Simulation summary

We ran HISS on Mg2CdZn2Se5 (space group I-4m2) and found that its calculated Eg is 3.03 eV. We ran HISS on hcp Co (space group P6_3/mmc) (remark: doubtful: it relaxed to a cell whose proportions differ from the given one's by over 8%) and found that its density of states within about 0.4 eV of the Fermi energy is 0.490 states/eV per atom, its spin polarisation in the vicinity of the Fermi level is -55.79 % and its largest single-site spin moment (m_max) is 2.136 μB. Experimentally, it has an ordered moment of 1.71 μB (powder, for Co). When Ba3SrAg4Se6 (space group Cm) is calculated with r²SCAN+SOC, the calculated Eg is 1.48 eV. We ran r2SCAN on SrCu (space group R-3m) (-2% uniaxial strain along [0001]) and found that its minimum optical phonon frequency ω_min at the Γ point (imaginary modes negative) is 70.26 cm^-1. We ran PBEsol on YHfGa6 (space group P4/mmm) and found that its minimum optical phonon frequency ω_min at the Γ point (imaginary modes negative) is 86.44 cm^-1, its 300 K lattice-scattering resistivity in the basal plane is 14.43 μΩ-cm, its phonon-induced electrical resistivity in the c direction at room temperature is 13.64 μΩ-cm, its electron-phonon mass enhancement parameter λ is 0.396 and its electronic mean free path ℓ at room temperature is 10.57 nm. We ran N12 on ZnCdHg2SeTe3 (space group Pmm2) and found that its transverse elastic wave velocity in the polycrystal is 1.548 km s⁻¹ and its θD from the mean sound velocity is 163.1 K. When alpha-Si3N4 (space group P31c) (+4.5% biaxial strain in the (11-20) plane) is calculated with r2SCAN (remark: without LO-TO splitting), the highest Γ-point phonon frequency is 987 cm^-1. In experiments on unstrained Si3N4 (P31c), the highest zone-centre phonon is 1034 cm⁻¹ (powder, Raman spectroscopy at room temperature). We ran mBEEF on Ba2ZrPdO6 (space group Fm-3m) and found that its enthalpy of formation is -2.67 eV atom⁻¹. When Cs3Rb3H3BrCl2 (space group Cm) is calculated with PBEsol, the transverse elastic wave velocity in the polycrystal is 1.428 km s⁻¹ and the θD from the mean sound velocity is 145.5 K. We ran HISS on InTaO4 (space group Cmmm) (remark: without LO-TO splitting) and found that its highest Γ-point phonon frequency is 851 cm^-1. Experimentally, InTaO4 (P2/c) has a highest zone-centre phonon of 829 cm⁻¹ (powder, Raman scattering). We ran vdW-DF-C09 on MoWOF8 (space group Cm) and found that its largest single-site spin moment (m_max) is 1.171 μB. We ran PBEsol on SrAl2C2 (space group P-3m1) (remark: without LO-TO splitting) and found that its highest Γ-point phonon frequency is 558 cm^-1.